Computed values

CdHfN2 (P3m1, trigonal)
functional: r2SCAN meta-GGA
elastic stiffness constant C13: 96.44 GPa
elastic stiffness constant C33: 355.3 GPa
elastic stiffness constant C44: 26.84 GPa
ν (Hill average): 0.342
v_L (polycrystal): 5.240 km/s
transverse wave speed c_T in a polycrystalline solid: 2.569 km/s

HfCd (P4/nmm)
functional: vdW-DF2
elastic stiffness constant C13: 42.19 GPa
elastic stiffness constant C33: 75.17 GPa
elastic stiffness constant C44: 20.46 GPa
ν (Hill average): 0.335
v_L (polycrystal): 2.965 km/s
transverse wave speed c_T in a polycrystalline solid: 1.476 km/s

Li2NbVS4 (P-6m2, hexagonal)
functional: DFT (PBEsol)
elastic stiffness constant C13: 39.33 GPa
elastic stiffness constant C33: 138.8 GPa
elastic stiffness constant C44: 54.99 GPa
ν (Hill average): 0.208
v_L (polycrystal): 6.529 km/s
transverse wave speed c_T in a polycrystalline solid: 3.966 km/s

Ca2LaTaO6 (R-3)
functional: SOGGA
elastic stiffness constant C13: 75.81 GPa
elastic stiffness constant C33: 192.8 GPa
elastic stiffness constant C44: 58.76 GPa
ν (Hill average): 0.297
v_L (polycrystal): 6.132 km/s
transverse wave speed c_T in a polycrystalline solid: 3.296 km/s

Ca2Cr2O5 (P4/mmm)
functional: DFT (PBEsol)
remark: not the ground state
elastic stiffness constant C13: 64.93 GPa
elastic stiffness constant C33: 170.7 GPa
elastic stiffness constant C44: 42.13 GPa
largest local magnetic moment (spin contribution): 2.238 Bohr magnetons
ν (Hill average): 0.322
v_L (polycrystal): 7.011 km/s

USbTe (P4/nmm, tetragonal)
functional: DFT (PBEsol)
elastic stiffness constant C13: 38.68 GPa
elastic stiffness constant C33: 111.5 GPa
elastic stiffness constant C44: 39.87 GPa
largest local magnetic moment (spin contribution): 2.280 Bohr magnetons
ν (Hill average): 0.285
measured: ordered moment 1.93 μB (tetragonal P4/nmm, single crystal, for U, magnetization)

Mg3Al2O6 (R3m, rhombohedral)
functional: DFT (PBEsol)
elastic stiffness constant C13: 94.84 GPa
elastic stiffness constant C33: 278.5 GPa
elastic stiffness constant C44: 51.38 GPa
ν (Hill average): 0.346
v_L (polycrystal): 8.496 km/s
transverse wave speed c_T in a polycrystalline solid: 4.119 km/s

Rh4CoAl5 (P4/mmm, tetragonal)
functional: HSE06 hybrid DFT
elastic stiffness constant C13: 127.3 GPa
elastic stiffness constant C33: 323.2 GPa
elastic stiffness constant C44: 123.3 GPa
largest local magnetic moment (spin contribution): 1.375 Bohr magnetons
ν (Hill average): 0.249
v_L (polycrystal): 6.770 km/s

gallium mononitride (P42/mnm, tetragonal)
functional: DFT (PBEsol)
elastic stiffness constant C13: 116.0 GPa
elastic stiffness constant C33: 368.9 GPa
elastic stiffness constant C44: 85.69 GPa
ν (Hill average): 0.284
empirically estimated Vickers hardness: 13.35 GPa
v_L (polycrystal): 7.088 km/s
measured: GaN (P63mc): Poisson's ratio 0.255 (isotropic average of measured elastic constants); GaN (phase not stated): Vickers hardness 10.8 GPa (single crystal, 298 K, 0.5 N load); GaN (wurtzite, P63mc): longitudinal speed of sound 8 km/s

Lu2SnSe (R-3m, rhombohedral)
functional: HSE06 hybrid DFT
elastic stiffness constant C13: 42.71 GPa
elastic stiffness constant C33: 104.1 GPa
elastic stiffness constant C44: 52.36 GPa
ν (Hill average): 0.261
v_L (polycrystal): 3.422 km/s
transverse wave speed c_T in a polycrystalline solid: 1.945 km/s

Sr2IrH5 (I4mm, tetragonal)
functional: DFT-LDA
elastic stiffness constant C13: 29.09 GPa
elastic stiffness constant C33: 103.1 GPa
elastic stiffness constant C44: 29.27 GPa
ν (Hill average): 0.251
v_L (polycrystal): 3.982 km/s
transverse wave speed c_T in a polycrystalline solid: 2.296 km/s

BaHfNb2O8 (P-3m1)
functional: r2SCAN meta-GGA
elastic stiffness constant C13: 33.26 GPa
elastic stiffness constant C33: 92.48 GPa
elastic stiffness constant C44: 20.32 GPa
ν (Hill average): 0.334
v_L (polycrystal): 4.515 km/s
transverse wave speed c_T in a polycrystalline solid: 2.254 km/s

Cd3MgSSe3 (P3m1)
functional: DFT (PBEsol)
elastic stiffness constant C13: 38.48 GPa
elastic stiffness constant C33: 81.40 GPa
elastic stiffness constant C44: 13.35 GPa
ν (Hill average): 0.368
v_L (polycrystal): 3.866 km/s
transverse wave speed c_T in a polycrystalline solid: 1.768 km/s

BaZnGe2O6 (R-3, rhombohedral), same cell size and shape as SrZnGe2O6
functional: r2SCAN meta-GGA
elastic stiffness constant C13: 75.40 GPa
elastic stiffness constant C33: 259.6 GPa
elastic stiffness constant C44: 28.94 GPa
ν (Hill average): 0.334
v_L (polycrystal): 6.359 km/s
transverse wave speed c_T in a polycrystalline solid: 3.174 km/s

EuCu2Al (R-3m, rhombohedral)
functional: DFT (PBEsol)
elastic stiffness constant C13: 29.97 GPa
elastic stiffness constant C33: 69.95 GPa
elastic stiffness constant C44: 20.38 GPa
largest local magnetic moment (spin contribution): 6.724 Bohr magnetons
ν (Hill average): 0.272
v_L (polycrystal): 3.979 km/s

BaSr2Sc4O9 (R-3m)
functional: DFT (PBEsol)
elastic stiffness constant C13: 59.94 GPa
elastic stiffness constant C33: 291.3 GPa
elastic stiffness constant C44: 35.05 GPa
ν (Hill average): 0.298
v_L (polycrystal): 6.608 km/s
transverse wave speed c_T in a polycrystalline solid: 3.542 km/s